DFT results

- Cl₆K₂Sn [Fm3̄m]: PBE calculated band-gap energy 2.34 eV
- GeS₄Sn [P3̄m1], lattice parameters set to SnGeSe₄ values: LDA calculated band-gap energy 0.44 eV
- GaAl2AsSb2 [Imm2]: HSE06@PBE calculated band-gap energy 1.16 eV
- HInO₂ [Pmn2₁]: PBE calculated band-gap energy 1.75 eV [measured: optical gap 3.7 eV (at an unstated temperature, by diffuse reflectance, on a powder)]
- O₄TaY [P4̄m2]: PBE0 calculated band-gap energy 4.68 eV [measured: O4TaY (phase not stated): optical gap 5.0 eV (luminescence excitation spectrum)]
- GeSi [Cm], uniaxially strained by +3% along [100], zero transverse strain: GFN1-xTB (tight binding) calculated band-gap energy 0.19 eV [measured: Si0.5Ge0.5 (alloy, amorphous): optical gap 1.45 eV (film, hydrogenated a-Si,Ge:H, about 50 at.% Ge, glow discharge, Tauc plot)]
- O₆SnSr₂Zr [Fm3̄m]: GW (G0W0 from PBE) calculated band-gap energy 5.74 eV
- Ge₃Si₂Sn [P3m1], +2% equibiaxial strain in (0001): LDA calculated band-gap energy 0.00 eV
- GeSi₃ [R3m]: SCAN calculated band-gap energy 0.76 eV
- Ru₂W [P3̄m1], lattice parameters set to WMo₂ values: LDA calculated band-gap energy 0.00 eV
- W4S3Te5 [P3m1]: HSE06 calculated band-gap energy 0.42 eV
- chalcopyrite CuGaS2 [I-42d], +2.4% biaxial strain in the (100) plane: HSE06 calculated band-gap energy 2.06 eV [measured: unstrained CuGaS2 (chalcopyrite, I-42d): band gap 2.4 eV (300 K)]
- A15 AlMo₃ [Pm3̄n], +2.4% biaxial strain parallel to (001), zero out-of-plane strain: PBEsol calculated band-gap energy 0.00 eV [measured: unstrained AlMo3 (Pm-3n): band gap 0 eV (a metal, no gap)]
- AgAl₃Cu [Cm], under uniaxial strain of +2.4% in the [100] direction: r2SCAN calculated band-gap energy 0.00 eV
- Al₂LaO₆Y [I4̄2m]: PBE0@PBE calculated band-gap energy 6.15 eV
- KNbO₃ [Amm2], uniaxially strained by +2% along [100], zero transverse strain: PBEsol calculated band-gap energy 2.08 eV
- hawleyite (CdS), at 8 gigapascals: GW (G0W0 from PBE) calculated band-gap energy 2.19 eV [measured: CdS (sphalerite, F-43m) at ambient pressure: band gap 2.4 eV]
- BaH2 [Pnma], -2.4% uniaxial strain along [100]: HSE06@PBE calculated band-gap energy 3.45 eV
- Al₃AsSb₂ [P3m1]: LDA calculated band-gap energy 0.55 eV
- O₆Ti₂Zr [Immm]: SCAN calculated band-gap energy 1.87 eV
- Al₃CoCu₂ [Fmm2], at 10 gigapascals: PBEsol calculated band-gap energy 0.00 eV
- Mo₂S₁₀Sn₃ [C2/m], under uniaxial strain of +1.2% in the [010] direction: optB88-vdW calculated band-gap energy 0.00 eV
- rocksalt NSc [Fm3̄m], under uniaxial strain of +1% in the [001] direction: PW91 calculated band-gap energy 0.00 eV [measured: unstrained NSc (Fm-3m): band gap 0.9 eV]
- Ge₂PbSi [P3m1], +3% equibiaxial strain in (0001): PBEsol calculated band-gap energy 0.00 eV